Simulation summary

As measured, Mn2CoGa (F-43m) has a band gap of 0 eV (metallic, no gap). HSE06 gives Mn₂CoGa (space group P4mm) (remark: doubtful: it relaxed to a cell whose proportions differ from the given one's by over 8%) a computed bandgap of 0.00 eV.
vdW-DF predicts that Ag₃NbS₄ (space group P4̄3m) has a computed bandgap of 1.60 eV.
LDA gives Fe₂AgAl₃ (space group P4/mmm) a computed bandgap of 0.00 eV.
As measured, Li2MgSnSe4 (orthorhombic diamond-like, Pmn21) has a band gap of 2.62 eV (powder, 300 K, UV-vis-NIR diffuse reflectance). DD-r²SCANH gives Li₂MgSnSe₄ (space group I4̄) a computed bandgap of 3.49 eV.
When InTe (tetragonal TlSe-type, I4/mcm) is measured, the band gap is 0.4 eV (77 K, scanning tunnelling spectroscopy). r²SCAN+D3(BJ) gives InTe (space group R3̄m) a computed bandgap of 0.63 eV.
r²SCANh gives NaAlTe₂ (space group C2) a computed bandgap of 3.04 eV.
r²SCAN+D3(BJ)-ATM predicts that tilasite (CaMgAsO₄F) has a computed bandgap of 5.11 eV.
DD-RSH-CAM gives ordered ZnS₀.₇₅Se₀.₂₅ (space group Amm2) a computed bandgap of 3.55 eV.
When CrTe (P63/mmc) is measured, the band gap is 0 eV (B8_1 (NiAs type), metallic, no gap). PBEsol+DMFT gives NiAs-type CrTe a computed bandgap of 0.00 eV.
WC gives rhombohedral BiAlO₃ a computed bandgap of 2.82 eV.
HSE06 predicts that ordered AuAl₀.₅Ga₀.₅S₂ (space group I4̄) has a computed bandgap of 1.50 eV.
HSE06 predicts that Al₂CO (space group P4̄m2) (+1.5% biaxial strain in the (001) plane) has a computed bandgap of 2.17 eV.